Simulation summary

formula, symmetry, case, measured, theory, remark, result
K3SmAs2S8, C2/c, on the r2SCAN+rVV10 structure, band gap 2.2 eV (UV/vis/NIR spectroscopy), DD-RSH-CAM, 4f levels left out, calculated band gap 3.8 eV
cubic uranium nitride, -, -, formation enthalpy -294.6 kJ/mol (298 K), AM05, -, formation energy -1.3 eV/atom
gamma-cesium lead iodide, Pnma, -, "volume 44.51 Å³/atom (295 K, diffraction)", r²SCAN-L, -, volume 48 Å³/atom
phenacite-type lithium molybdate, -, -, "a = 14.338, c = 9.588 Å", optB88-vdW, -, lattice constant a 14.364 Å; lattice constant c 9.590 Å
alpha-GeSe, Pnma, -, -, DFT-r2SCAN, -, static dielectric constant 16
scandium fluoride, Pm3̄m, -, -, revPBE, -, static dielectric constant 9
triniobium octabromide, R3̄m, -, -, BEEF-vdW, -, formation energy -0.9 eV/atom
Na₂ZnSn₂S₆, Fdd2, -, band gap 2.71 eV (orthorhombic), "HSE06, corrected for spin-orbit coupling", -, calculated least direct gap 2.86 eV